[hybrid DFT (HSE06)] Bi₂TeSe₂ (No. 156): calculated direct gap Eg^dir = 0.94 eV; vs expt.: Bi2TeSe2 (alloy, R-3m): band gap 0.25 eV (ARPES at 10-80 K)